ThCo2Sn2 [P4/nmm], spins ferromagnetic by rVV10 → average DOS within approximately ±0.2 eV of the Fermi level 0.889 states/eV per atom, spin polarization near E_F 3.71 %, largest on-site spin moment 0.660 Bohr magnetons
PbGe3 [R3m], on the lattice of SnGe3 by revPBE → average DOS within approximately ±0.2 eV of the Fermi level 0.120 states/eV per atom
TiCd [P4/nmm] by r²SCAN → average DOS within approximately ±0.2 eV of the Fermi level 0.576 states/eV per atom
Pt2NiIn [C2/m] by LDA → average DOS within approximately ±0.2 eV of the Fermi level 0.722 states/eV per atom, ⟨v_F⟩ 4.128 10⁵ m/s
LaMnCrGe2 [I-4m2] by GGA-PBE (remark: not the ground state) → average DOS within approximately ±0.2 eV of the Fermi level 0.930 states/eV per atom, spin polarization near E_F -37.24 %, largest on-site spin moment 2.592 Bohr magnetons
Fe3In2 [R-3m], -0.5% biaxial strain in the (0001) plane by GGA-PBEsol → average DOS within approximately ±0.2 eV of the Fermi level 0.863 states/eV per atom, spin polarization near E_F -47.31 %, largest on-site spin moment 2.021 Bohr magnetons, E_strain 0.706 meV per atom, avg. in-plane stress (+ = tension) -1.399 GPa
fcc cobalt by GGA-PBEsol → average DOS within approximately ±0.2 eV of the Fermi level 1.145 states/eV per atom, ⟨v_F⟩ 3.772 10⁵ m/s, spin polarization near E_F -73.97 %, G_VRH 111.4 GPa, aggregate Young's modulus Y (VRH) 287.6 GPa, elastic stiffness constant C11 317.3 GPa [measured: Young's modulus 199.7 GPa (β (fcc), 298 K), C11 225 GPa (298 K); Co (P63/mmc): shear modulus 80 GPa (298 K)]
HfTi2VSi4 [Pmm2] by GGA-PBEsol → average DOS within approximately ±0.2 eV of the Fermi level 0.553 states/eV per atom
NbMoCo6 [P-6m2], -3.6% uniaxial strain along [11-20], other dimensions held by GGA-PBE (remark: doubtful) → average DOS within approximately ±0.2 eV of the Fermi level 0.870 states/eV per atom, largest on-site spin moment 0.359 Bohr magnetons
cubic Rb3Bi [Fm-3m], on the lattice of Cs3Bi by GGA-PBEsol (remark: doubtful) → average DOS within approximately ±0.2 eV of the Fermi level 0.049 states/eV per atom
Hf3NiSi4 [Pm], +2.25% biaxial strain in the (010) plane, other dimensions held by GGA-PBEsol → average DOS within approximately ±0.2 eV of the Fermi level 0.494 states/eV per atom, E_strain 14.22 meV per atom, avg. in-plane stress (+ = tension) 6.030 GPa
Hf3TiN4 [Cmmm] by r²SCAN → average DOS within approximately ±0.2 eV of the Fermi level 0.348 states/eV per atom
ZrIr [Pm-3m] by LDA (VWN) (remark: doubtful) → average DOS within approximately ±0.2 eV of the Fermi level 1.032 states/eV per atom, ⟨v_F⟩ 5.027 10⁵ m/s
TaW3Ag [Cm], +1% uniaxial strain along [001] by r²SCAN+rVV10 (remark: doubtful: the average over energy may be far from the value at the Fermi level itself, and can even change the other way) → average DOS within approximately ±0.2 eV of the Fermi level 0.620 states/eV per atom
ZrNbMo2N4 [P2/m], +1.5% biaxial strain in the (001) plane, other dimensions held by rev-vdW-DF2 → average DOS within approximately ±0.2 eV of the Fermi level 0.338 states/eV per atom
HfTaC2 [P4/mmm] by r²SCAN → average DOS within approximately ±0.2 eV of the Fermi level 0.250 states/eV per atom, ⟨v_F⟩ 8.594 10⁵ m/s, G_VRH 219.5 GPa, aggregate Young's modulus Y (VRH) 528.3 GPa, elastic stiffness constant C11 578.0 GPa, elastic stiffness constant C12 182.3 GPa [measured: HfTaC2 (alloy, Fm-3m): Young's modulus 559.3 GPa]
GaVC2 [P3m1], +4.5% uniaxial strain along [0001] by RPBE (remark: doubtful) → average DOS within approximately ±0.2 eV of the Fermi level 0.256 states/eV per atom
NbW2Si6 [Fmmm], +2% uniaxial strain along [001], other dimensions held by GGA-PBE → average DOS within approximately ±0.2 eV of the Fermi level 0.270 states/eV per atom
ZrNiSi2 [P4/mmm] by GGA-PBE → average DOS within approximately ±0.2 eV of the Fermi level 0.466 states/eV per atom, ⟨v_F⟩ 4.794 10⁵ m/s
SrZrCo4As4 [C2/m], no spin by GGA-PBE → average DOS within approximately ±0.2 eV of the Fermi level 1.173 states/eV per atom
TaNiAl2 [I-4m2], -3% uniaxial strain along [001] by optB86b-vdW → average DOS within approximately ±0.2 eV of the Fermi level 0.763 states/eV per atom, ⟨v_F⟩ 3.167 10⁵ m/s, E_strain 5.596 meV per atom, uniaxial stress (tension positive) -3.694 GPa
TaAl3 [I4/mmm], on the lattice of HfAl3 by GGA-PBEsol → average DOS within approximately ±0.2 eV of the Fermi level 0.198 states/eV per atom, ⟨v_F⟩ 3.505 10⁵ m/s
ordered Hf0.5Ti0.5Si2 [F222], at 2.5 GPa by r²SCAN → average DOS within approximately ±0.2 eV of the Fermi level 0.323 states/eV per atom
SnReS4 [P-6m2], +3% uniaxial strain along [1-100] by r²SCAN+rVV10 → average DOS within approximately ±0.2 eV of the Fermi level 0.300 states/eV per atom